At the BLYP level, InPt7 (space group Fm-3m, cubic) (remark: doubtful) shows a density of states within about 0.2 eV of the Fermi level of 1.276 states/eV per atom. According to DFT (LDA), Rb2CuMnCl6 (space group P-3m1) has a density of states within about 0.2 eV of the Fermi level of 0.501 states/eV per atom, a spin polarisation near the Fermi level of 92.56 % and a largest spin moment on one atom of 4.012 μB. According to PBEsol+SOC, Ta (space group Pm-3n) has a density of states within about 0.2 eV of the Fermi level of 1.084 states/eV per atom. At the DFT (r2SCAN) level, hexagonal close-packed Ru (+0.75% uniaxial strain along [11-20]) shows a density of states within about 0.2 eV of the Fermi level of 0.788 states/eV per atom, a mean Fermi velocity of 6.651 10⁵ m/s, an energy relative to the unstrained cell of 1.144 meV/atom and a uniaxial stress, positive in tension of 3.815 GPa. At the DFT (r2SCAN) level, B4Mn2Ti (space group Immm, orthorhombic) shows a density of states within about 0.2 eV of the Fermi level of 0.268 states/eV per atom, a spin polarisation near the Fermi level of -2.27 % and a largest spin moment on one atom of 2.517 μB. According to PBEsol+SOC, AlCoFe (space group P63/mmc, hexagonal) has a density of states within about 0.2 eV of the Fermi level of 0.858 states/eV per atom, a largest spin moment on one atom of 2.293 μB and a largest orbital moment on one atom, in size of 0.058 μB. At the DFT (r2SCAN) level, Mo2IrAg2Pt3 (space group Pmm2) (-1% uniaxial strain along [001]) shows a density of states within about 0.2 eV of the Fermi level of 0.890 states/eV per atom, an energy relative to the unstrained cell of 1.131 meV/atom and a uniaxial stress, positive in tension of -2.424 GPa. At the DFT (PBEsol) level, TiCoAl2 (space group P4/mmm) shows a density of states within about 0.2 eV of the Fermi level of 0.760 states/eV per atom, a mean Fermi velocity of 3.182 10⁵ m/s, a shear modulus (Hill average) of 90.44 GPa, a Young's modulus (Hill average) of 225.0 GPa, an elastic constant C11 of 254.8 GPa and an elastic constant C12 of 79.75 GPa. At the hybrid DFT (HSE06) level, AsHf6Sn2 (space group P-62m, hexagonal) shows a density of states within about 0.2 eV of the Fermi level of 0.277 states/eV per atom. At the DFT (LDA) level, TaMnNi5Rh (space group Pmmm) (-0.8% uniaxial strain along [010]) shows a density of states within about 0.2 eV of the Fermi level of 0.819 states/eV per atom, a spin polarisation near the Fermi level of 12.65 % and a largest spin moment on one atom of 3.190 μB. At the rVV10 level, MnCo3 (space group P-6m2) (on the lattice of WCo3) shows a density of states within about 0.2 eV of the Fermi level of 1.261 states/eV per atom, a mean Fermi velocity of 2.062 10⁵ m/s, a spin polarisation near the Fermi level of -43.97 %, a largest spin moment on one atom of 3.099 μB, a magnetocrystalline anisotropy (positive for an easy axis) of -0.273 meV/atom and a magnetocrystalline anisotropy per volume (positive for an easy axis) of -3.455 MJ/m³. As measured, unstrained Co0.75Mn0.25 (alloy, Fm-3m) has an ordered moment of 0.6 μB (for Co, average moment). According to LAK, antiperovskite InNSc3 (space group Pm-3m, cubic) (at 1.5 GPa) has a density of states within about 0.2 eV of the Fermi level of 0.500 states/eV per atom. At the HSE12s level, L12 Pd3Ti (-2.4% uniaxial strain along [111]) shows a density of states within about 0.2 eV of the Fermi level of 0.244 states/eV per atom and a mean Fermi velocity of 5.418 10⁵ m/s. At the PBEsol+SOC level, FeRh4 (space group R-3m, rhombohedral) shows a density of states within about 0.2 eV of the Fermi level of 1.282 states/eV per atom, a largest spin moment on one atom of 2.559 μB and a largest orbital moment on one atom, in size of 0.074 μB. According to MS-B86bl, C54 Si2Ti (+0.75% shear strain between [100] and [001]) has a density of states within about 0.2 eV of the Fermi level of 0.354 states/eV per atom, an energy relative to the unstrained cell of 0.275 meV/atom and a shear stress of 0.809 GPa. At the DFT (r2SCAN) level, ZrRhGa (space group P-62m) shows a density of states within about 0.2 eV of the Fermi level of 0.567 states/eV per atom, a shear modulus (Hill average) of 50.55 GPa, a Young's modulus (Hill average) of 137.3 GPa, an elastic constant C11 of 248.9 GPa, an elastic constant C12 of 121.8 GPa and an elastic constant C13 of 146.4 GPa. At the DFT (LDA) level, Mg4Pt3Al (space group P4/mmm) shows a density of states within about 0.2 eV of the Fermi level of 0.317 states/eV per atom. According to DFT (LDA), GeSe (space group P63/mmc, hexagonal) has a density of states within about 0.2 eV of the Fermi level of 0.189 states/eV per atom, a mean Fermi velocity of 7.064 10⁵ m/s and an energy relative to the Pmma structure of -56.87 meV/atom. At the BLYP level, Co2Ga2Ge (space group P-3m1, trigonal) (+2% biaxial strain in the (0001) plane) shows a density of states within about 0.2 eV of the Fermi level of 0.705 states/eV per atom. According to vdW-DF-C09, Ga3La4Sn (space group Pmm2, orthorhombic) has a density of states within about 0.2 eV of the Fermi level of 1.033 states/eV per atom. At the DFT (r2SCAN) level, PtPd3Ge4 (space group Pm) (+2.25% shear strain between [100] and [010]) shows a density of states within about 0.2 eV of the Fermi level of 0.252 states/eV per atom, an energy relative to the unstrained cell of 1.894 meV/atom and a shear stress of 1.663 GPa. According to DFT (r2SCAN), CoCu2GaSc4 (space group R-3m, rhombohedral) (+2.4% biaxial strain in the (10-10) plane) has a density of states within about 0.2 eV of the Fermi level of 0.588 states/eV per atom, an energy relative to the unstrained cell of 9.881 meV/atom and a mean in-plane stress, positive in tension of 3.797 GPa. According to DFT (r2SCAN), CoFeLa6Sn2 (space group I4mm, tetragonal) (-3% uniaxial strain along [100], other dimensions held) has a density of states within about 0.2 eV of the Fermi level of 0.581 states/eV per atom. According to DFT (PBEsol), BaC4Co4Sr (space group I422, tetragonal) has a density of states within about 0.2 eV of the Fermi level of 0.530 states/eV per atom. According to DFT (LDA), AgCu3Ge4Zr2 (space group C222, orthorhombic) has a density of states within about 0.2 eV of the Fermi level of 0.353 states/eV per atom. At the hybrid DFT (HSE06) level, Se4TaW (space group Cmm2, orthorhombic) shows a density of states within about 0.2 eV of the Fermi level of 0.310 states/eV per atom. According to r2SCAN+SOC, Au3Mg (space group I4/mmm, tetragonal) has a density of states within about 0.2 eV of the Fermi level of 0.293 states/eV per atom and a mean Fermi velocity of 11.29 10⁵ m/s. At the mBEEF level, WNb2S4Se2 (space group P3m1) (+3% biaxial strain in the (0001) plane) shows a density of states within about 0.2 eV of the Fermi level of 0.705 states/eV per atom. At the MS-PBEl level, HfRh5 (space group Cmmm, orthorhombic) shows a density of states within about 0.2 eV of the Fermi level of 1.041 states/eV per atom. According to DFT (PBEsol), epsilon-Cu3Sn (space group Pmmn, orthorhombic) has a density of states within about 0.2 eV of the Fermi level of 0.265 states/eV per atom. According to DFT (PBEsol), CuP2Zr (space group P4/nmm, tetragonal) has a density of states within about 0.2 eV of the Fermi level of 0.330 states/eV per atom, a shear modulus (Hill average) of 71.72 GPa, a Young's modulus (Hill average) of 185.7 GPa, an elastic constant C11 of 250.6 GPa, an elastic constant C12 of 103.7 GPa and an elastic constant C13 of 104.1 GPa. According to vdW-DF, Rh3Al (space group Pmmn) has a density of states within about 0.2 eV of the Fermi level of 0.879 states/eV per atom.